DFT results

formula & space group & case & theory & remark & result & observed \\
\hline
GeOSc & P4/nmm & - & r2SCAN & - & volume per atom 15.6 Å³ per atom & - \\
Al3Zr5 & I4/mcm & (411) facet & r2SCAN & - & WF 3.83 eV & Al3Zr5 (phase not stated): work function = 3 eV (1550 K, approximate) \\
Nd4O14Sn3Ti & R-3m & - & an optimally tuned hybrid (PBE-based) & 4f levels left out & calculated direct–fundamental bandgap difference (optimally tuned hybrid functional) 0.00 eV; tuned fraction of short-range exact exchange 23.5 %; Wannier function spread (tuning orbital) 1.21 Å² & - \\
AlO5Ti2 & Cmcm & (110) facet & r2SCAN & - & WF 3.65 eV & - \\
cristobalite-type BAsO4 & I-4 & - & r2SCAN & - & ε_STH − ε_VBM 2.34 eV; STH binding energy 0.912 eV & - \\
ReRu3 & P63/mmc & - & r2SCAN & - & formation energy from the elements -0.09 eV per atom & - \\
Mg17AgAl11 & Cm & - & r2SCAN & - & total magnetic moment per atom 0.00 μB/atom & - \\
Sc2Te & P4/nmm & - & r2SCAN & - & calculated band gap 0.00 eV & - \\
Tl2CdSnTe4 & I-42m & (110) surface & r2SCAN+rVV10 & - & specific surface energy 0.31 J/m^2 & - \\
La27Pt17W & P1 & (101) facet & r2SCAN & - & specific surface energy 0.80 J/m^2 & - \\
Al2Cu2SSe3 & C2 & aluminum-site cadmium (CdAl) & r2SCAN, against HSE06's band edges & - & acceptor charge transition level referenced to the VBM 0.12 eV; energy separation between the deepest defect level and the nearest band edge 0.12 eV & - \\
bowieite (Rh2S3) & - & neutral rhodium vacancy (VRh), at the Rh-rich extreme & r2SCAN & - & E_form 3.42 eV & - \\
ZrSiTe4 & Cmc21 & - & the study of doping limits (r2SCAN+rVV10, against HSE06's band edges) & - & n-type doping limit below the conduction band minimum -0.29 eV; E_pin(p-type) − E_VBM -0.48 eV & - \\
CoPdZr4 & I422 & - & r2SCAN & - & mass per unit volume 7.59 g/cm³; energy above the convex hull of competing phases 61 meV/atom; cohesive energy (E_coh) 5.55 eV per atom; DOS at the Fermi level 1.09 per eV per atom & - \\
delafossite CuFeO2 & R-3m & - & r2SCANh & the magnetic order is undecided & maximum atomic magnetic moment μ_max 3.99 μ_B; magnetization 0.00 T & ordered moment = 4.4 μB (delafosite, for Fe), saturation moment per atom = 1.25 μB (delafossite, rhombohedral, powder, in a saturating field, 8 K, pulsed-field magnetization) \\
Lu2CdSe4 & Fd-3m & - & r2SCAN & - & mass per unit volume 6.70 g/cm³; energy above the convex hull of competing phases -6 meV/atom; cohesive energy (E_coh) 4.56 eV per atom & density = 6.7 g/cm³ (spinel) \\
WC-type CCr & - & - & r2SCAN & - & volume per atom 8.2 Å³ per atom & - \\
L12 NbZn3 & Pm-3m & - & PBEsol & - & volume per atom 14.6 Å³ per atom & volume = 15.22 Å³/atom (diffraction) \\
CuInS5Zn3 & Cm & - & r2SCAN & - & volume per atom 20.2 Å³ per atom & - \\
Cu2HgAlS4 & I-42m & - & r2SCAN+rVV10 & - & shear modulus G 23 GPa; modulus of elasticity in tension 62 GPa & - \\
O3V2 & Ia-3 & - & HSE06 & - & calculated smallest direct gap 2.22 eV; mass per unit volume 4.83 g/cm³; energy above the convex hull of competing phases -74 meV/atom & O3V2 (C2/c): band gap = 0.6 eV (at an unstated temperature); O3V2 (R-3c): density = 4.87 g/cm³ (293 K) \\
CuRu63 & Fmm2 & - & PBEsol & - & total magnetic moment per atom 0.00 μB/atom & - \\
Ge4Ir4Na3 & I-43m & - & r2SCAN & - & mass per unit volume 8.79 g/cm³; energy above the convex hull of competing phases 39 meV/atom; cohesive energy (E_coh) 4.67 eV per atom; DOS at the Fermi level 0.49 per eV per atom & - \\
Gd3O6Y & R-3 & - & HSE06 & - & calculated band gap 5.55 eV & - \\